alpha-V2O5, carriers: holes by a model fitted to full electron-phonon transport (PBEsol, on bands fitted to HSE06's) → best power factor with holes, as a mean over directions, by a model fitted to full matrix elements 7.3 μW/(cm K²)
Rb2Mo3O12Se in P31c, (0001) face by r2SCAN → surface energy 0.3 J/m2
In2PbSnBi2 in P-6m2 by r2SCAN → density 8.99 g/cm³, energy above competing phases 109 meV/atom, cohesive energy 2.52 eV/atom, states at Fermi level 0.46 per eV per atom
NiCoP4 in P2/m by r2SCAN → formation energy -0.5 eV/atom
ZrPbO3 in R-3 by r2SCANh → static dielectric constant 15; vs experimental value: ZrPbO3 (Pbam): static permittivity = 80 (polycrystal, 98% dense, 300 K, infrared reflectivity fit and submillimetre transmission)
LiNiPdSb in P4/nmm by r2SCAN → root-mean-square Fermi velocity 6.65 10⁵ m/s, ratio of the highest to the lowest plasma frequency 1.12
CoAl(BO3)2 in R32, no spin by r2SCAN → calculated band gap 1.9 eV
Fe4MnSc in F-43m by r2SCAN → density 6.39 g/cm³, energy above competing phases 71 meV/atom, cohesive energy 4.33 eV/atom, states at Fermi level 1.28 per eV per atom
MoMnO4 in Cm by HSE06 → volume 12 Å³/atom; vs experimental value: MoMnO4 (C2/m): volume = 14.23 Å³/atom (diffraction)
NbKO2F in P4/mmm, (001) face by r2SCAN → surface energy 0.6 J/m2
TiSn6O8 in F-43m, (111) surface by r2SCAN → surface energy 0.4 J/m2
ZnNi6Co2 in Immm by r2SCAN → density 9.15 g/cm³, energy above competing phases 49 meV/atom, cohesive energy 4.31 eV/atom, states at Fermi level 0.77 per eV per atom
Mn3Nb6O11 in P-3m1 by r2SCAN+U → shear modulus 77 GPa, Young's modulus 203 GPa
CdK2GeSe2S2 in Fmm2 by r2SCANh → electronic permittivity 4.54, lowest optical vibration at Γ 66 cm⁻¹, highest vibration at Γ, with the longitudinal shift 388 cm⁻¹
Lu2ScGaO6 in P21/c by HSE06 → calculated band gap 6.5 eV
Ti2N2ICl in Pmma by HSE06 → calculated band gap 0.9 eV